FeMnVZn [F-43m, #216] by DFT-LDA (remark: doubtful: the cell isn't fully relaxed) → theoretical band gap 0.0 eV
BaAl2TiO6 [R-3] by hybrid DFT (HSE06) → theoretical band gap 5.1 eV
La3OTi [Pm-3m, #221] by hybrid DFT (HSE06) → theoretical band gap 0.0 eV
Nb2SeTe5Zr [P3m1, #156] by HSE06+D3(BJ) → theoretical band gap 0.0 eV
Li2CdGeSe2Te2 [Fmm2] by rSCAN → theoretical band gap 0.9 eV
Pb3CdSnTe5 [R3m], +1.6% biaxial strain in the (0001) plane by TPSSh → theoretical band gap 0.9 eV
NiAuZn10 [Imm2] by DFT (r2SCAN) → theoretical band gap 0.0 eV
ClO6SrTl [P312, #149] by DD-r2SCANH → theoretical band gap 3.6 eV
Ga2GeN4Zn [I-42m, #121] by M11 → theoretical band gap 8.5 eV [observed: Ga2GeN4Zn (alloy, P63mc): band gap 3.02 eV]
Hf2S8SnZr [P2/m, #10] by evGW0@r2SCAN → theoretical band gap 1.4 eV
ordered Si0.5Sn0.5 [Cm, #8], (001) biaxial strain, ε∥ = -1.5%, ε⊥ = 0 by LAK → theoretical band gap 0.0 eV
ordered Ge0.5Sn0.5P0.5As0.5 [I212121, #24] by hybrid DFT (HSE06) → theoretical band gap 0.0 eV